1. Ag₂CuSnSe₄ (space group #82): DFT-HSE06 theoretical electronic band gap 0.00 eV
2. Nb2WMo8 (space group C2/m), (100) surface, 7.8 Å film: DFT-PBEsol theoretical electronic band gap 0.00 eV
3. Ga₂BN₃ (space group #44), (1 0 0)-oriented surface, t_film = 4.4 Å: DFT-HSE06 theoretical electronic band gap 2.31 eV
4. Ga₄Al₂PSb₄As (space group #1): HSE12s theoretical electronic band gap 1.07 eV
5. TaPtS₂Se₂ (space group #8), 2D sheet, layer count 3: rVV10 theoretical electronic band gap 0.00 eV
6. HfRuGa (space group P-62m), (10-10) surface, 18.2 Å film: DFT-PBEsol theoretical electronic band gap 0.00 eV
7. ThNCl (space group P4/nmm), (101) surface, 10.5 Å film: HSE12+SOC theoretical electronic band gap 3.96 eV [experiment: bulk ThNCl (P4/nmm): band gap 3.79 eV (UV-vis diffuse reflectance)]
8. Ti2W (space group I4/mmm), (110) surface, 6.8 Å film: DFT-HSE06 theoretical electronic band gap 0.00 eV